DFT results

RbNa₂P (Pmmn, #59) was studied in HSE06, where its volume equals 29.9 Å³/atom.

C₇H₅IO₂ (P2₁, #4) was studied in LDA, where its hole mass (harmonic mean over directions) equals 1.849 m_e.

Cd₄HgZnTe₆ (P3m1, #156) (uniaxial strain ε = +2% along [0001]) was studied in r2SCAN, where its volume equals 34.5 Å³/atom.

Within r2SCAN, MnFe₅CoNi (Immm, #71) (biaxially strained by +3% in the (001) plane, cell otherwise fixed) is found to have a net moment of 2.43 μB/atom.

Ti₄O₅ (I4/m, #87) ((001)-plane biaxial strain: -2%) was studied in HSE06, where its volume equals 9.6 Å³/atom.

AgAu2Sn4 (R-3m) was studied in HSE06, where its theoretical band gap equals 0.00 eV.

Within rVV10, C₄H₂N₂O₄ (P2₁/c, #14) (P = 3 GPa) is found to have a volume of 8.9 Å³/atom. In experiments on C4H2N2O4 (P21/c) at ambient pressure, the volume is 10.12 Å³/atom (293 K, diffraction).

Within PET-OMat-S (machine-learned potential), TaMnC (P6̄2m, #189) is found to have a volume of 10.5 Å³/atom.

Within LDA, Sc₂MnTiO₆ (R3, #146) is found to have a mean electron mass of 2.18 m_e.

Within r2SCAN, RbCd₄P₂As (R3̄m, #166) is found to have a volume of 26.1 Å³/atom.

α-N (Pa3̄, #205) (+1.5% [001]/[110] shear strain) was studied in vdW-DF, where its theoretical smallest direct gap equals 6.981 eV. As measured, N2 (Pa-3) has an optical gap of 8.5 eV (film, 6 K, VUV absorption).

CdZnSe2 (P3m1) (-3.6% biaxial strain in the (0001) plane, other dimensions held) was studied in PBEsol, where its lowest optical phonon at the zone centre (negative if imaginary) equals 30.74 cm⁻¹.

PbGe₂Si₅ (Pmm2, #25) was studied in HSE06, where its theoretical band gap equals 0.47 eV.

BaFePdP2 (F222) was studied in HSE06, where its theoretical band gap equals 0.00 eV.

TiTaW4 (F-43m) was studied in r2SCAN, where its volume equals 17.3 Å³/atom.

HgAl₄As₄Se (R3m, #160) was studied in PET-OMAD-S+D3(BJ) (machine-learned potential), where its shear modulus (Hill average) equals 31.22 GPa, its Young's modulus (Hill average) equals 81.40 GPa, its elastic constant C11 equals 115.1 GPa, its elastic constant C12 equals 46.69 GPa, its elastic constant C13 equals 41.34 GPa and its elastic constant C33 equals 133.6 GPa.

Within r2SCAN, PbTiO₃ (P2₁/m, #11) is found to have a bulk modulus of 54 GPa. As measured, PbTiO3 (tetragonal perovskite, P4mm) has a bulk modulus of 82.4 GPa (Birch-Murnaghan fit, K0' assumed 4.0, X-ray diffraction compression).

ScBr2I (C2/m) (+1.2% biaxial strain in the (001) plane) was studied in HSE06+D3, where its lattice constant a equals 6.848 Å, its lattice constant b equals 12.41 Å, its lattice constant c equals 6.948 Å, its density equals 3.886 g/cm³, its mean distance to the nearest neighbour equals 2.715 Å and its shortest distance from I to its first shell of neighbours equals 2.887 Å.

Ga₂SiSe (I4̄2d, #122) was studied in PBEsol (remark: doubtful), where its mean electronic relative permittivity equals 13.30 and its long-wavelength refractive index (mean over directions) equals 3.647.

NdMgPO (R-3m) (+1.6% biaxial strain in the (11-20) plane) was studied in HSE06, where its largest spin moment on one atom equals 2.824 μB.

Ag₂B (P6₃/mmc, #194) was studied in PBEsol, where its theoretical band gap equals 0.00 eV.

Within SOGGA, Mn₂CoIn (F4̄3m, #216) ((001)-plane biaxial strain: +1.2%) (remark: doubtful) is found to have a density of states within about 0.2 eV of the Fermi level of 0.620 states/eV per atom, a mean Fermi velocity of 1.766 10⁵ m/s, a spin polarisation near the Fermi level of 5.04 % and a largest spin moment on one atom of 3.134 μB.

Within mBEEF, Mg₄ZnSe₂Te₃ (Cm, #8) (remark: doubtful: it includes the strain energy of another functional's geometry) is found to have an energy of formation of -1.03 eV/atom.

Mg₂La₂Sb₂As (I4/mmm, #139) was studied in r2SCAN, where its energy of formation equals -0.98 eV/atom.